First-principles data

Within PET-OMAD-S (machine-learned potential), ordered In0.2Ga0.8P0.4As0.6 [R3m, No. 160] is found to have an E_f of -0.30 eV atom⁻¹.
GaNi2Ti3 [P4/mmm, No. 123] was studied in MACE-MPA-0 (machine-learned potential), where its E_f equals -0.38 eV atom⁻¹.
AgPd [Fd-3m, No. 227] was studied in LDA, where its E_f equals -0.05 eV atom⁻¹.
Within r²SCAN+rVV10, Zr3S3Se2Te [P3m1] is found to have an E_f of -1.63 eV atom⁻¹.
Within PBEsol, MnHgSSe [Cm, No. 8] (remark: not the ground state) is found to have an E_f of -0.25 eV atom⁻¹.
AlLuIn2S6 [R3, No. 146] was studied in optB88-vdW, where its E_f equals -1.25 eV atom⁻¹.
Be3Zn5S7Se [P3m1] was studied in optB88-vdW (remark: doubtful: it includes the strain energy of another functional's geometry), where its E_f equals -0.99 eV atom⁻¹.
Within r2SCAN, CaLa2ZrO6 [R-3] is found to have an E_f of -3.62 eV atom⁻¹.
Within PBEsol, Li6OTe2 [P-3m1] is found to have an E_f of -1.28 eV atom⁻¹.
Within rVV10, HP1-silicon(IV) sulfide is found to have an E_f of -0.75 eV atom⁻¹. Experimentally, SiS2 (Ibam) has a formation enthalpy of -250 kJ/mol (298 K, thermochemical tables).
ordered Hf0.5Zr0.5N [P-3m1, No. 164] was studied in optB88-vdW, where its E_f equals -2.05 eV atom⁻¹.
Within PET-MAD-S 1.6 (machine-learned potential), In2AlAs2Sb [I-4m2] is found to have an E_f of -0.36 eV atom⁻¹.
Na5F4Br [I4/m, No. 87] was studied in r2SCAN, where its E_f equals -2.62 eV atom⁻¹.
Within r²SCAN+SOC, Y2ZrZn [P4mm] is found to have an E_f of -0.10 eV atom⁻¹.
Within PET-MAD-S 1.6 (machine-learned potential), Zn3Cd3Se5Te [P3m1, No. 156] is found to have an E_f of -0.75 eV atom⁻¹.
Na3ClF2 [P-3m1, No. 164] was studied in PBEsol, where its E_f equals -2.36 eV atom⁻¹.